Simulation summary

| Crystal | Space group | System | Method | Remark | Result | experimental value |
|---|---|---|---|---|---|---|
| Ba₂WO₅ | Pnma | +2.4% strain applied along the [100] axis | DFT-PBEsol | without LO-TO splitting | highest-frequency Γ mode without LO–TO splitting 826 cm^-1 | - |
| Mg2HgZnSe4 | P-4m2 | - | BEEF-vdW | - | average electron effective mass 0.12 mₑ | - |
| BeCa₂O₃ | Imm2 | - | DFT (LDA) | - | average ε∞ 4.040; isotropically averaged refractive index n(λ → ∞) 2.010 | - |
| Li₂CdSiSe₄ | I-4 | - | DFT (r2SCAN) | without LO-TO splitting | highest-frequency Γ mode without LO–TO splitting 411 cm^-1 | - |
| CdZn₄S₄Te | R3m | - | PET-MAD-S 1.6 (machine-learned potential) | - | lowest optical phonon frequency at Γ (imaginary shown as negative) 34.25 cm^-1 | - |
| Rb₂CuBi | Cmcm | - | hybrid DFT (HSE06) | - | average electron effective mass 0.18 mₑ | - |
| AuGa | P2₁/m | - | hybrid DFT (HSE06) | - | calculated energy band gap 0.00 eV | AuGa (Pnma): band gap 0 eV (a metal, no gap) |
| B₂PAs | P-4m2 | pressurized to 4 GPa | DFT (LDA) | - | calculated energy band gap 0.90 eV | - |